First-principles data

## rubidium palladium oxide (Rb2PdO2) (Cmc2_1, #36), (010) facet, 22.3 Å film
HSE06 results
theoretical minimum direct band gap: 1.326 eV

## Y-Sc-Au-Ag compound YScAuAg, film, in (110) orientation,, about 10 Å thick
MS0 results
work function Φ: 3.41 eV

## InAl3As2Sb2 (P-4m2, #115), neutral As on the Al site (next to 2 As and 2 Sb), 32-atom cell
r2SCAN results
mean radial displacement of the defect's first coordination shell (positive outward): 0.120 angstrom
maximum host-atom displacement Δr_max: 0.157 angstrom

## Ti-V-Mo compound Ti2VMo2 (R-3m, #166), (0001) facet, 9.0 Å film
r2SCAN results
mean density of states in a window of roughly ±0.2 eV centred on EF: 1.171 states/eV per atom

## Rh-Pt compound RhPt2 (I4_1/amd, #141), (101) facet, 7.6 Å film
TM results
work function Φ: 5.40 eV

## W-Pt-Ni compound W6PtNi (P4/mmm, #123), neutral Pt on the W site (next to 4 Ni and 8 W), 32-atom cell
HSE06 results
mean density of states in a window of roughly ±0.4 eV centred on EF: 0.551 states/eV per atom

## niobium telluride (Nb2Te) (C2/m, #12)
r2SCAN results
cell length a: 14.71 angstrom
cell length b: 3.561 angstrom
cell parameter along the c axis: 9.593 angstrom
crystallographic density Dx: 8.287 g/cm³
⟨dNN⟩: 2.812 angstrom
β angle of the conventional unit cell: 91.97 deg

## barium strontium ruthenium oxide (BaSrRu2O6) (I-42m, #121)
PBEsol results
E_f: -1.86 eV atom⁻¹

## NiRu4 (I4/mmm)
PBEsol results
cell length a: 2.648 angstrom
cell parameter along the c axis: 18.34 angstrom
crystallographic density Dx: 11.96 g/cm³
⟨dNN⟩: 2.593 angstrom
average distance between Ru and its 12 nearest neighbours: 2.636 angstrom

## Mg4HfZr3Rh4Ga4 (P-43m, #215)
PET-OMat-S (machine-learned potential) results
E_f: -0.55 eV atom⁻¹

## CoPd3Se6 (R-3)
r2SCAN results
cell length a: 6.368 angstrom
cell parameter along the c axis: 16.84 angstrom

## Ti-Pt compound TiPt5 (Cmmm, #65), (100) facet, 3.9 Å film
HSE06 results
mean density of states in a window of roughly ±0.2 eV centred on EF: 0.369 states/eV per atom

## Ti2RuNiSb2 (I-42d), (110) surface, 8.5 Å film
HSE06 results
theoretical minimum direct band gap: 0.708 eV

## MgGeN2 (I-42d, #122)
PET-OMAD-S (machine-learned potential) results
compression modulus: 151 GPa

## Ir-Pt-Al-Co compound Ir4Pt2AlCo5 (I4/mmm, #139)
PET-OMat-S (machine-learned potential) results
VRH shear modulus G: 112.6 GPa
Young's modulus (Voigt–Reuss–Hill average): 273.6 GPa
highest Γ-point phonon frequency of the simulation cell: 329.2 cm⁻¹
enthalpy of mixing ΔH_mix from the P4/mmm end members Ir2PtAl3 and Ir2PtCo3: 28.21 meV atom⁻¹
ν (Hill average): 0.214
polycrystalline longitudinal sound velocity: 4.449 km s⁻¹

## Na4OI2 (I4/mmm, #139)
HSE06 results
mean atomic volume: 24.8 Å3/atom
experimental value: volume 24.67 Å³/atom (diffraction)

## post-perovskite NaZnF3 (Cmcm, #63), neutral F-site vacancy (site 2 of 2), 30-atom cell
SCAN+rVV10 results
total spin moment ms of the cell: 1 Bohr magnetons
largest atomic spin magnetic moment: 0.142 Bohr magnetons

## Pt-Cu compound PtCu4, film, in (001) orientation,, about 7 Å thick, with Ag for the outermost Cu
HSEsol results
mean density of states in a window of roughly ±0.2 eV centred on EF: 0.266 states/eV per atom

## Ru2RhNi2Al5 (P4mm), (110) surface, 8.4 Å film
HSE06 results
mean density of states in a window of roughly ±0.2 eV centred on EF: 0.291 states/eV per atom

## Zr-W-Zn compound Zr4WZn3 (P4/mmm, #123), Ni atom occupying a Zn lattice site (next to 1 W, 5 Zn and 8 Zr), 1 in 12
r2SCAN results
mean density of states in a window of roughly ±0.4 eV centred on EF: 0.727 states/eV per atom

## Mg-Pd-In compound Mg2Pd2In3 (C2/m, #12), (110) facet, 7.8 Å film
LDA results
remark: doubtful: the cells may differ in a second way, such as a distortion that only some of them made, so their differences needn't come from the stated change
work function Φ: 3.98 eV

## Au-Sn-Bi compound Au4Sn2Bi3 (C2/m, #12), (010) facet, 8.4 Å film
r2SCAN results
surface energy per unit area: 0.49 J/m2

## copper hafnium zirconium telluride (Cu4HfZrTe6) (Cm, #8)
MACE-MPA-0 (machine-learned potential) results
E_f: -0.51 eV atom⁻¹

## cobalt aluminum silicide (Co2AlSi) (Fm-3m, #225), (110) facet, 5.9 Å film
HSE06 results
remark: doubtful: it includes the strain energy of another functional's geometry
surface energy per unit area: 2.06 J/m2

## AuBiSbF12 (P1, #1)
rev-vdW-DF2 results
E_f: -1.82 eV atom⁻¹

## URuAl (P-62m), neutral Al-on-Ru antisite (next to 6 Al and 3 U), 27-atom cell, from the pure elements
LDA results
remark: doubtful: it includes the strain energy of another functional's geometry
formation energy E_f: 1.60 eV

## cesium silver gold iodide (Cs3AgAuI) (C2/c, #15)
HSE06 results
mean atomic volume: 57.4 Å3/atom

## Ti-V-Mn compound TiV2Mn (Immm, #71), (100) facet, 5.8 Å film
PBEsol results
⟨dNN⟩: 2.461 angstrom
vertical distance between the film's topmost and bottommost nuclei: 4.410 angstrom
separation of the closest pair of atoms: 2.402 angstrom

## ordered Cs0.5Li0.5I (P4/nmm, #129), neutral I self-interstitial, 64-atom cell
PBEsol results
total spin moment ms of the cell: 1 Bohr magnetons
largest atomic spin magnetic moment: 0.415 Bohr magnetons

## La3Fe2N3P2 (I4/mmm)
PET-OMat-S (machine-learned potential) results
elastic stiffness coefficient c44: 81.14 GPa
ν (Hill average): 0.261
polycrystalline longitudinal sound velocity: 6.151 km s⁻¹
polycrystalline shear wave velocity: 3.500 km s⁻¹
Debye temperature ΘD from the average sound velocity: 465.6 K

## hafnium sulfide (HfS2) (R-3m, #166), 2D slab, 2 layers
LDA results
theoretical minimum direct band gap: 1.819 eV

## Sr-Pd-Zn compound Sr2Pd4Zn5 (Fmmm, #69)
r²SCAN+SOC results
mean density of states in a window of roughly ±0.4 eV centred on EF: 0.342 states/eV per atom